C11b Al$_{2}$Fe (101), 14.0 Å thick by DFT (PBE) (remark: doubtful: it includes the strain energy of another functional's geometry) → surface energy 2.32 J/m2
Sc2Te3 in R-3m, sheet, 1 layer by vdW-DF-cx → electron affinity 4.76 eV
ZrTaS$_{4}$ in P2/m, two-dimensional crystal, 4 monolayers by DFT (PBEsol) → work function 5.37 eV
4H-germanium by DFT (PBE) → volume 23.9 Å³/atom; vs experiment: Ge (Fd-3m): volume 22.64 Å³/atom (298 K, diffraction)
TaSiC$_{2}$ in P3m1, P atom occupying a C lattice site ($\mathrm{P_{C}}$) (next to 1 Si and 3 Ta), 1-in-16 replacement by DFT (PBEsol) → density of states within about 0.4 eV of the Fermi level 0.272 states/eV per atom
InLi (110) in Pm$\bar{3}$m, 9.4 Å thick by DFT (PBEsol) → surface energy 0.50 J/m2
Al2Ni in P-3m1, (11-20) surface, 9.7 Å film by DFT (PBE) → work function 4.22 eV
MnS2 in P-1, sheet, 1 layer by DFT (PBE) → ionization energy 5.74 eV
Mo$_{2}$WS$_{2}$Se$_{4}$ in Cm by PET-OMAD-S+D3(BJ) (machine-learned potential) → energy of formation -0.79 eV/atom
ordered Ta$_{0.5}$Nb$_{0.5}$N in P31m, neutral Nb monovacancy ($\mathrm{V_{Nb}}$) (6-fold site), 36-site supercell, all Δμ = 0 relative to the elemental phases by DFT (LDA) (remark: doubtful: it includes the strain energy of another functional's geometry) → defect formation energy 4.81 eV
ordered GaTe$_{0.5}$Se$_{0.5}$ in R3m, two-dimensional crystal, 3 monolayers by PBEsol+D3 (remark: doubtful) → electron affinity 3.69 eV
ordered MoS$_{0.75}$Te$_{1.25}$ in Cm, As atom occupying a S lattice site ($\mathrm{As_{S}}$) (site 3 of 3), 16.7% As-doped by r²SCAN+rVV10 → lattice constant a 27.78 Å, lattice constant b 3.417 Å, lattice constant c 5.905 Å, mean distance from the doped site to its 3 nearest neighbours 2.538 Å, change in volume per atom -0.599 %